crystal & space group & system & experiment & theory & V/N [Å3/atom] \\
\hline
C2Cl3N & P21/c & at 1.5 GPa & - & MACE-MPA-0+D3(BJ) (machine-learned potential) & 19.8 \\
chalcopyrite silver indium disulfide & - & uniaxially strained by -1% along [110] & unstrained AgInS2 (I-42d): volume 24.16 Å³/atom (diffraction) & CHGNet 0.3.0 (machine-learned potential) & 25.2 \\
SnTe2 & P63mc & -2% biaxial strain in the (0001) plane & - & r2SCAN+rVV10 & 31.9 \\
Nb$_{2}$Ti$_{3}$C$_{4}$ & C2/m, no. 12 & - & - & r2SCAN & 11.7 \\